First-principles data

crystal	space group	system	method	remark	result	experiment
GdYH₂O₂	#115	temperature: 300	Boltzmann equation in r2SCAN	-	mean width of the phonons, as a share of their frequency, at 300 K by the Boltzmann equation in r2SCAN 1.30 %; share of the lattice thermal conductivity that is tunnelling between modes at 300 K by the Boltzmann equation in r2SCAN 0.44 %	-
NaLiSrMgF₆	#7	-	r2SCAN meta-GGA	-	net magnetic moment 0.0 μB per atom	-
Ti16O31	Cm	-	PBEsol+U	-	static dielectric constant 67	-
Cs₂Au₅In₈	#164	-	r2SCAN meta-GGA	-	volume 30 Å³ per atom	-
ZnGa₃GeP₅	#160	temperature: 300	Boltzmann equation in PET-MAD, on a structure that the potential relaxed and DFT didn't	-	mean lattice thermal conductivity at 300 K by the Boltzmann equation in a learned potential 30.68 W/(m K); lattice thermal conductivity in its best direction at 300 K by the Boltzmann equation in a learned potential 33.87 W/(m K); lattice thermal conductivity in its worst direction at 300 K by the Boltzmann equation in a learned potential 24.29 W/(m K); ratio of the best direction's lattice thermal conductivity to the worst's at 300 K by the Boltzmann equation in a learned potential 1.39; mean lattice thermal conductivity with one isotope of each element at 300 K by the Boltzmann equation in a learned potential 32.44 W/(m K); mean width of the phonons, as a share of their frequency, at 300 K by the Boltzmann equation in a learned potential 0.73 %	-
YTa₂NbO₆	#40	-	r2SCAN meta-GGA	-	bulk modulus 177 GPa	-
CdSn₃GeTe₂Se₃	#156	-	r2SCANh	-	electronic permittivity 16.65; lowest optical vibration at Γ 23 cm⁻¹; highest vibration at Γ, with the longitudinal shift 206 cm⁻¹	-
ThTe₅	#63	-	r2SCAN+D4	-	net magnetic moment 0.0 μB per atom	-
MgHfF₆	#225	-	r2SCAN meta-GGA	-	bulk modulus 83 GPa	-
LiInSn₂	#123	(111) surface	r2SCAN meta-GGA	-	surface energy 0.3 J/m²	-
Mg(VO)2(PO4)2	P21/c	-	r2SCAN+U	-	bulk modulus 100 GPa	-
zincblende tin carbide	-	-	HSE06+D3	-	calculated least direct gap 1.80 eV; calculated band gap with spin-orbit coupling 1.78 eV; density 7.01 g/cm³; energy above competing phases 716 meV/atom	-
CdGa₁₈P₁₈S	#1	-	r2SCANh	-	static dielectric constant 11	-
zinc orthotitanate	#74	-	r2SCANh	without LO-TO splitting	highest zone-center phonon frequency 704 cm⁻¹	Zn2TiO4 (alloy, Fd-3m): highest zone-centre phonon = 721 cm⁻¹ (295 K, polarized Raman)
TbScGeSiH₂	#38	-	r2SCAN meta-GGA	-	density 6.00 g/cm³; energy above competing phases 44 meV/atom; states at Fermi level 0.17 per eV per atom	-
NaIrSe2	P63/mmc	-	an optimally tuned hybrid (PBE-based, with a spin-orbit correction)	-	calculated excess of the least direct gap over the band gap, by the optimally tuned hybrid 0.10 eV	-